Zn2Ta in Fd-3m by DFT (r2SCAN) -> electrical resistivity at 300 K 19 μΩ·cm
Mg2SrN2 in P-3m1, biaxial ε_∥ = -0.8%, (0001) plane by DFT-PBEsol -> a-axis lattice constant 3.576 Å, cell length c 6.348 Å, calculated density 3.878 g/cm³, ⟨d_NN⟩ 2.256 Å, minimum distance from Mg to its nearest neighbors 2.142 Å, longest Mg–X distance (X = first-shell neighbor) 2.255 Å; vs experiment: unstrained Mg2SrN2 (P-3m1): a = 3.622, c = 6.359 Å
Ga3NP2 in Imm2 by PET-OMat-S (machine-learned potential) -> formation enthalpy -0.3 eV per atom
zirconium(IV) oxide (ZrO2) in P4_2/nmc, under uniaxial strain of +3% in the [110] direction by DFT-PBE -> CBM effective mass 0.78 m0
AlBP2 in P3m1 by DFT-PBEsol -> calculated density 2.623 g/cm³, ⟨d_NN⟩ 2.080 Å, a-axis lattice constant 3.488 Å, cell length c 5.993 Å, average of the 4 shortest interatomic distances from the Al site 2.290 Å
AuCu3-type In3Y, biaxially strained by -4.5% in the (001) plane, cell otherwise fixed by DFT-PBEsol -> calculated bandgap 0.0 eV; vs experiment: unstrained In3Y (Pm-3m): band gap 0 eV (a metal, no gap)
face-centered cubic aluminium, biaxial ε_∥ = -0.8%, (111) plane by EAM (force field) -> volume 16 Å^3/atom; vs experiment: unstrained Al (Fm-3m): volume 16.60 Å³/atom (diffraction)
Ag3TlMg4 in Im-3m by PET-OMAD-S (machine-learned potential) -> modulus of rigidity (Hill average) 21.21 GPa, E_Hill 56.81 GPa, frequency of the highest optical mode at Γ in the computed cell 261.0 cm⁻¹, MgTl–MgAg mixing energy (Pm-3m endmembers as reference) 35.69 meV per atom, Poisson's ratio (Voigt–Reuss–Hill average) 0.340
CdCl2-type cadmium dibromide in R-3m, under uniaxial strain of +4.5% in the [11-20] direction by DFT (LDA) (remark: doubtful) -> directional harmonic mean hole mass ⟨1/m_h*⟩⁻¹ 1.093 m0
AlIn2P2As in P3m1 by MACE-MPA-0 (machine-learned potential) -> modulus of rigidity (Hill average) 27.95 GPa, E_Hill 73.74 GPa, elastic constant C11 116.7 GPa, elastic constant C12 49.82 GPa, elastic constant C13 38.44 GPa, elastic constant C33 125.4 GPa
geikielite (magnesium titanium trioxide) by DFT (r2SCAN) -> calculated bandgap 4.2 eV; vs experiment: band gap 3.7 eV (geikielite)
antifluorite dimagnesium silicide, under uniaxial strain of +2% in the [111] direction by PET-OMAD-S (machine-learned potential) -> volume 21 Å^3/atom; vs experiment: unstrained Mg2Si (Fm-3m): volume 21.22 Å³/atom (diffraction)
hexagonal close-packed zinc metal by DFT (r2SCAN) -> volume 15 Å^3/atom; vs experiment: volume 15.21 Å³/atom (diffraction)
cubic KSF by DFT-PBE -> CBM effective mass 0.57 m0
NbVCS in R3m by MACE-MPA-0 (machine-learned potential) -> volume 13 Å^3/atom
YNi2B2C in I4/mmm by DFT (LDA) -> DOS within ~0.2 eV of E_F 0.447 states/eV per atom